1. TlHgKTe (F-43m, cubic): DFT-r2SCAN calculated widest gap near the Fermi level 1.520 eV, calculated gap between filled and empty levels 1.520 eV
2. In5NAs4 (I-4, tetragonal), Hg atom occupying an In lattice site (next to 4 As), 1/20 substitution: PET-MAD-S 1.6 (machine-learned potential) substitution energy 1.32 eV
3. Al2Ca3O6 (I4/mmm, tetragonal): rigid-ion Morse (force field) lowest optical phonon at the zone centre (negative if imaginary) 112.2 cm⁻¹
4. NiZn6 (Cmcm), neutral Zn vacancy (next to 2 Ni and 7 Zn), 28-atom cell: DFT-HSE06 density of states within about 0.4 eV of the Fermi level 0.244 states/eV per atom
5. Al4Ga4N7P (Cm, monoclinic), neutral P self-interstitial, 32-atom cell, μi = μi(pure element): DFT-r2SCAN defect formation energy 5.23 eV
6. MnCs2Br6 (Fm-3m, cubic): HISS mean electron mass 0.66 electron masses
7. Rb3BAs2 (C2/c), (110) surface, 6.5 Å film: r2SCAN+D4+SOC (remark: doubtful: it includes the strain energy of another functional's geometry) surface energy 0.26 J/m²
8. TiCu4ZnAl2 (P4/mmm), Li substituting for Zn, 1 in 4: DFT-HSE06 substitution energy -0.50 eV
9. MnCsTe2 (P-1, triclinic), Pb atom occupying a Mn lattice site, 1/8 substitution: DFT-PBEsol (remark: doubtful: the moment doesn't fit the electron count, so bands are partly filled on this k-mesh) net spin moment of the cell 4.333 μB, largest spin moment on one atom 3.649 μB
10. NiPt3La4 (Pmm2, orthorhombic): DFT-HSE06 density of states within about 0.4 eV of the Fermi level 0.637 states/eV per atom
11. Mg2LaAu4Zn (R-3m): DFT-PBEsol lowest optical phonon at the zone centre (negative if imaginary) 44.09 cm⁻¹
12. AuRbCsP (Amm2, orthorhombic), Ge atom occupying a P lattice site (6-fold site), 1/8 substitution: DFT-HSE06 calculated widest gap near the Fermi level 0.832 eV, calculated gap between filled and empty levels 0.832 eV, net spin moment of the cell 1 μB, largest spin moment on one atom 0.246 μB
13. Al5Rh2 (P6_3/mmc, hexagonal), Ge atom occupying an Al lattice site (next to 6 Al and 6 Rh), 1/20 substitution: DFT-HSE06 density of states within about 0.4 eV of the Fermi level 0.192 states/eV per atom
14. NiSe2 (I4_1/amd, tetragonal), (001) face, thickness t = 9.7 Å: DFT-r2SCAN work function 4.98 eV
15. Al3InPAs3 (P3m1, trigonal), neutral missing As atom (site 4 of 6), 48-atom cell, μi = μi(pure element): DFT-HSE06 (remark: doubtful: it includes the strain energy of another functional's geometry) defect formation energy 4.72 eV
16. Ni4Co3 (I4/mmm, tetragonal), Zn atom occupying a Co lattice site (next to 4 Co and 8 Ni), 6.67% Zn substitution: DFT-r2SCAN density of states within about 0.4 eV of the Fermi level 0.945 states/eV per atom, spin polarisation near the Fermi level -70.05 %, net spin moment of the cell 39.8 μB, largest spin moment on one atom 1.992 μB
17. MoWNb, film with its surfaces parallel to the (110) planes, ~8 Å thick ({10-10} of the parent hexagonal lattice): DFT-PBEsol work function 4.08 eV
18. CmCl3 (P6_3/m, hexagonal), (0001) face, thickness t = 8.2 Å: optPBE-vdW ionization potential 6.80 eV
19. ZnAgPS4 (I-4, tetragonal), (100) face, thickness t = 11.3 Å: DFT-HSE06 calculated smallest direct gap 3.660 eV [measured: bulk ZnAgPS4 (Pna21): band gap = 2.76 eV (powder, optical gap)]
20. Sn3Pb4S4Se3 (Cm, monoclinic): optB86b-vdW (remark: doubtful: the k-points may have missed a band edge, or a crossing of bands) calculated gap between filled and empty levels 0.085 eV
21. Ni2Ir (I4/mmm, tetragonal), Pt atom occupying an Ir lattice site, 5.88% Pt substitution: HISS density of states within about 0.4 eV of the Fermi level 0.747 states/eV per atom
22. CuLi2O2 (C2/m, monoclinic), N atom occupying an O lattice site, 1/12 substitution: r2SCAN0 calculated gap between filled and empty levels 2.248 eV, net spin moment of the cell 5 μB, largest spin moment on one atom 0.747 μB
23. Nb3Ta4ZrN8 (P3m1, trigonal), C atom occupying a N lattice site (site 7 of 8), 12.5% C substitution: DFT (LDA) density of states within about 0.4 eV of the Fermi level 0.289 states/eV per atom
24. ordered TaW0.5Mo0.5 (P4mm, tetragonal), (110) face, thickness t = 4.5 Å: PET-OMAD-S (machine-learned potential) surface energy 2.91 J/m²
25. AgScSe2 (P-42_1m, tetragonal), neutral missing Sc atom, 32 atoms per supercell: optB88-vdW calculated widest gap near the Fermi level 0.820 eV, calculated gap between filled and empty levels 0.000 eV
26. TiTaWAl (P4mm), (110) surface, 4.6 Å film: DFT-r2SCAN surface energy 2.40 J/m²
27. Ba3In2Bi4 (C2/m), (010) surface, 7.4 Å film: PET-OMAD-S (machine-learned potential) surface energy 0.49 J/m²
28. PdPt2Ca4 (R-3m, rhombohedral): PET-OMat-S (machine-learned potential) bulk modulus 52 GPa
29. Pd2LaGeSb (P4/nmm, tetragonal), (110) face, thickness t = 8.9 Å: mBEEF work function 4.19 eV
30. Sc5MoN6 (C2/m): DFT-PBEsol density of states within about 0.4 eV of the Fermi level 0.362 states/eV per atom, shear modulus (Hill average) 172.3 GPa, Young's modulus (Hill average) 416.4 GPa, Poisson's ratio (Hill average) 0.208, longitudinal speed of sound in a polycrystal 9.458 km/s, transverse speed of sound in a polycrystal 5.742 km/s
31. SnSc3O (Pm-3m, cubic), C atom occupying an O lattice site, 1/8 substitution: r2SCAN+D3(BJ)-ATM density of states within about 0.4 eV of the Fermi level 0.860 states/eV per atom
32. BiBaO3 (P-1, triclinic), Pb atom occupying a Bi lattice site (site 2 of 2), 1/6 substitution: PET-OMAD-S (machine-learned potential) substitution energy 0.81 eV